Computed values

Within MACE-MPA-0 (machine-learned potential), Ni3Ga2Sn2 [Cm] (+1% uniaxial strain along [100]) is found to have an average volume per atom of 16.5 Å³/atom.
Ge$_{2}$Au$_{2}$Te$_{5}$ [P-3m1, no. 164] (P-3m1-ordered, unlike-pair fraction 14%) was studied in rVV10, where its average volume per atom equals 28.0 Å³/atom.
Within SevenNet-0 (machine-learned potential), Hf3Si3N8 [R3] is found to have an average volume per atom of 12.0 Å³/atom.
sodium chromium diphosphate [P2$_{1}$, no. 4] was studied in PBE+U, where its average volume per atom equals 12.3 Å³/atom.
LiFeAlF$_{6}$ [P321, no. 150] was studied in PBE+U, where its average volume per atom equals 11.1 Å³/atom.
Within PET-OMat-S (machine-learned potential), HfZr$_{3}$O$_{8}$ [P-4m2, no. 115] (+1.2% uniaxial strain parallel to [001]) is found to have an average volume per atom of 11.6 Å³/atom.
Within PBE+U, RbKMnF$_{4}$ [P4/mmm, no. 123] is found to have an average volume per atom of 18.0 Å³/atom.
Within PET-OMat-S (machine-learned potential), Na$_{5}$YSe$_{2}$S$_{2}$ [P2$_{1}$, no. 4] is found to have an average volume per atom of 26.3 Å³/atom.
zirconium silicon sulfide [P4/nmm, no. 129] was studied in AM05, where its average volume per atom equals 16.6 Å³/atom. Experimentally, ZrSiS (P4/nmm) has a volume of 16.86 Å³/atom (diffraction).
Within r2SCAN meta-GGA, Ba2YCu3O8 [P4/mmm] is found to have an average volume per atom of 12.3 Å³/atom.
hafnium titanate [P-4m2, no. 115] was studied in MACE-MPA-0 (machine-learned potential), where its average volume per atom equals 10.7 Å³/atom.
Within rSCAN, CuAu-ordered Ga$_{2}$AsP is found to have an average volume per atom of 21.7 Å³/atom.
Within SevenNet-0 (machine-learned potential), FePtNi$_{2}$ [P2/m, no. 10] is found to have an average volume per atom of 12.4 Å³/atom.
Within SevenNet-l3i5 (machine-learned potential), PdNi$_{3}$Ge$_{2}$Si$_{2}$ [Pm, no. 6] is found to have an average volume per atom of 13.6 Å³/atom.
Within DFT (PBE), ZrHfSi$_{2}$ [Pmmn, no. 59] is found to have an average volume per atom of 18.1 Å³/atom.
HfSn2GeO8 [Cmm2] (-1.5% uniaxial strain along [100]) was studied in MACE-MPA-0 (machine-learned potential), where its average volume per atom equals 11.7 Å³/atom.
Within DFT (PBEsol), LiRuN [P63mc] (+2.4% biaxial strain in the (0001) plane) is found to have an average volume per atom of 12.7 Å³/atom.
Within DFT (PBE), ZrSnSe$_{4}$ [P-4m2, no. 115] is found to have an average volume per atom of 25.7 Å³/atom.
Pd$_{5}$CdAs [P4/mmm, no. 123] (-2.25% uniaxial strain parallel to [001]) was studied in DFT (PBE), where its average volume per atom equals 16.5 Å³/atom.
Within DFT-LDA, YSc$_{2}$GaN$_{4}$ [C2/m, no. 12] is found to have an average volume per atom of 11.4 Å³/atom.
MgZnO$_{2}$ [P-4m2, no. 115] (ε$_{biax}$ = +2% in the (001) plane) was studied in DFT (PBE), where its average volume per atom equals 12.4 Å³/atom.
B1 niobium(IV) carbide (ε$_{biax}$ = +2.4% in the (001) plane) was studied in DFT (PBE), where its average volume per atom equals 11.7 Å³/atom. Measurements on unstrained NbC (Fm-3m) find a volume of 11.16 Å³/atom (diffraction).
Within DFT (PBEsol), Pb$_{5}$S$_{3}$Te$_{2}$ [R-3m, no. 166] (ε$_{biax}$ = +1.6% in the (0001) plane) is found to have an average volume per atom of 29.0 Å³/atom.
dimolybdenum nitride [I4$_{1}$/amd, no. 141] (ε$_{biax}$ = +2.4% in the (001) plane) was studied in DFT (PBEsol), where its average volume per atom equals 12.1 Å³/atom. In the lab, unstrained Mo2N (I41/amd) shows a volume of 11.76 Å³/atom (diffraction).
lithium bromide [P6$_{3}$/mmc, no. 194] was studied in RPBE+D3, where its average volume per atom equals 21.0 Å³/atom. As measured, LiBr (Fm-3m) has a volume of 20.81 Å³/atom (diffraction).
Within Tersoff (force field), wurtzite gallium(III) nitride [P6$_{3}$mc, no. 186] (ε$_{biax}$ = +1.5% in the (11-20) plane) is found to have an average volume per atom of 11.6 Å³/atom. When unstrained GaN (P63mc) is measured, the volume is 11.52 Å³/atom (diffraction).
IrNi$_{2}$CuAl$_{2}$ [P-4m2, no. 115] was studied in revPBE, where its average volume per atom equals 15.6 Å³/atom.
Within DFT (PBEsol), MoPtNiAl$_{3}$ [Amm2, no. 38] (-1.2% uniaxial strain parallel to [100]) is found to have an average volume per atom of 13.7 Å³/atom.
Within AM05, hexagonal molybdenum monophosphide is found to have an average volume per atom of 14.1 Å³/atom. In experiments on MoP (P-6m2), the volume is 14.35 Å³/atom (diffraction).
NiCuAl2 [P4/mmm] (-2% biaxial strain in the (001) plane) was studied in DFT (PBE), where its average volume per atom equals 12.5 Å³/atom.
FeNiB$_{2}$ [Pmn2$_{1}$, no. 31] (ε$_{biax}$ = -2% in the (001) plane) was studied in SevenNet-0 (machine-learned potential), where its average volume per atom equals 7.9 Å³/atom.
indium(II) sulfide [P6$_{3}$/mmc, no. 194] was studied in PBE+D3(BJ), where its average volume per atom equals 26.4 Å³/atom. Measurements on InS (Pnnm) find a volume of 23.29 Å³/atom (diffraction).